DFT results

DFT (r2SCAN) gives tetragonal ordered Mg0.25Zn0.75Se in I-42m a mass per unit volume of 4.72 g cm⁻³, an E_hull (compound itself excluded from the hull) of 11 meV per atom and an E_coh of 3.02 eV atom⁻¹.
DFT (r2SCAN) gives the (110) surface of tetragonal Al4 Fe3 Mn1 in P4/mmm a WF of 4.5 eV.
DFT (r2SCAN) gives Ag2MgSiTe4 in I-42m a r2SCAN phonon thermal conductivity in the a direction at room temperature from Boltzmann transport theory of 1.32 W/(m K), a κph(300 K) parallel to b from the Peierls–Boltzmann equation at the r²SCAN level of 1.32 W/(m K), a c-axis κ_lat at room temperature from first-principles Boltzmann transport (r²SCAN) of 0.95 W/(m K), a Λ50 at room temperature (phonon BTE, r2SCAN) of 29.9 nm, a Tr(κL)/3 of the isotopically pure material at room temperature (BTE, r2SCAN functional) of 1.22 W/(m K) and a 4ph scattering rate Γ_4ph normalised by the total rate for heat-carrying modes at room temperature (BTE with r2SCAN force constants) of 25.1 %.
DFT (r2SCAN) gives tetragonal Al2 Mn1 Si1 in P4_2/mnm an elastic shear modulus of 90 GPa and a Young's modulus (Y) of 219 GPa.
isotropic Eliashberg theory in r2SCAN gives orthorhombic N2 Ti4 Zn1 in Cmcm an isotropic Eliashberg Tc of 0.0 K.
linear response in r2SCAN gives antiperovskite La3SnN a r2SCAN electron-phonon coupling strength of 0.60.
anisotropic Eliashberg theory in r2SCAN predicts that tetragonal Cu4 K1 Se3 in P4/mmm has a r2SCAN superconducting critical temperature from the anisotropic Eliashberg equations with any spin–orbit coupling (SOC) correction applied of 0.0 K.
r2SCAN, with independent particles gives orthorhombic Al5 Np1 Ru6 in Cmmm an extinction coefficient k of the film at 193 nm of 1.85, a film refractive index at 193 nm of 1.97 and a film thickness required to reach an optical density of 3 at 193 nm of 57 nm.
r2SCAN+rVV10 gives beta-digallium triselenide in Cc a bulk elastic modulus of 38 GPa. Experiment gives it a bulk modulus of 51 GPa (powder, high-pressure X-ray diffraction).
r2SCAN+U gives monoclinic Cu1 Na4 O3 in Cc (remark: without scattering by spins) a lattice thermal conductivity along the a axis at room temperature from the Boltzmann transport equation with r2SCAN+U of 1.01 W/(m K), a lattice thermal conductivity along the b axis at room temperature (BTE, r2SCAN+U) of 1.12 W/(m K), a r²SCAN+U Boltzmann transport lattice thermal conductivity κ_lat along [001] at room temperature of 1.18 W/(m K), a maximum directional κL at room temperature from the r2SCAN+U phonon Boltzmann transport equation of 1.20 W/(m K) and a κl,avg (300 K, isotopically pure, BTE, r²SCAN+U) of 1.11 W/(m K).
r2SCAN+rVV10 predicts that the (111) surface of tetragonal Se2 Sr1 Zn1 in P-4m2 has a specific surface energy of 0.2 J m⁻².
Meep, on r2SCAN gives orthorhombic B3 Ti1 W1 in Cmcm a 248 nm extinction ratio as a wire-grid polarizer of 34.5 dB and a transmission of the wire grid at 248 nm of 44 %.